Simulation summary

Calculations on Hf3Nb3Al2C4 (space group P3m1) (P = 6 GPa) with r2SCAN meta-GGA yield a lattice constant a of 3.185 Å, a lattice constant c of 18.93 Å, a density of 9.150 g/cm³, a mean distance to the nearest neighbour of 2.312 Å, a shortest distance from Al to its first shell of neighbours of 2.823 Å and a longest distance from Al to its first shell of neighbours of 3.185 Å. Calculations on ScAlN2 (space group R3m) with DFT (PBEsol) yield a mean electron mass of 1.76 m_e. Calculations on InAlPAs (space group Pmm2) (-2% uniaxial strain along [100]) with HSE06 hybrid DFT yield a theoretical smallest direct gap of 1.707 eV. Calculations on LiHS (space group Ama2) with PBE+D3 yield a volume of 15.3 Å³/atom. In experiments on LiHS (Ama2), the volume is 15.90 Å³/atom (diffraction). With DFT (PBEsol), we obtain for PbTiO2S (space group Pmm2) a volume of 15.9 Å³/atom. Calculations on tetragonal strontium titanium trioxide with DFT (PBE) yield a volume of 12.3 Å³/atom. As measured, SrTiO3 (I4/mcm) has a volume of 11.84 Å³/atom (diffraction). With PW91, we obtain for a nanosheet of MnBi2S2Te2 (remark: doubtful) an ionization energy of 4.50 eV. Calculations on Ge2COS (space group Cc) ((001)-plane biaxial strain: +1.5%, cell clamped out of plane) with PBE0@PBE yield a theoretical smallest direct gap of 3.140 eV. With DFT-LDA, we obtain for GaAlN2 (space group R3m) (remark: doubtful: it includes the strain energy of another functional's geometry) an energy of formation of -1.28 eV/atom. Calculations on a nanosheet of ordered MoSe1.75S0.25 (ε_biax = -1% in plane) with HSE06@PBE (remark: doubtful) yield an electron affinity of 3.31 eV. With PET-OMat-S (machine-learned potential), we obtain for FePtNi3 (space group I4mm) a volume of 12.1 Å³/atom. Calculations on ordered Ba0.5Sr0.5TiO3 (space group P4/mmm) (P4/mmm-ordered, unlike-pair fraction 67%) with HSEsol (remark: doubtful: it includes the strain energy of another functional's geometry) yield an energy relative to the P4/mmm order with 33% unlike pairs of 3.982 meV/atom. With DFT-LDA, we obtain for ditantalum pentoxide (Ta2O5) (space group C2/m) ((001)-plane biaxial strain: -1.5%, cell clamped out of plane) (remark: doubtful) a hole mass (harmonic mean over directions) of 1.043 m_e. With PET-OMat-S (machine-learned potential), we obtain for TiWO5 (space group Pmn21) (+0.75% (100) biaxial strain) a volume of 13.7 Å³/atom. Calculations on TaVMoSi6 (space group P2) (at 6 GPa) with PW91 yield a density of states within about 0.2 eV of the Fermi level of 0.400 states/eV per atom. Calculations on AgCrSeTe (space group R3m) (+3% biaxial strain in the (0001) plane) with DFT (PBEsol) yield a net moment of 0.75 μB/atom.